Computed values

Cd4SSe2Te (P3m1) was studied in Stillinger-Weber (force field), where its lowest zone-center optical phonon frequency (negative if imaginary) equals 44.76 1/cm.

WP (P-6m2) was studied in PBE, where its atomic volume equals 14.6 Å³/atom. In experiments on WP (Pnma), the volume is 14.39 Å³/atom (diffraction).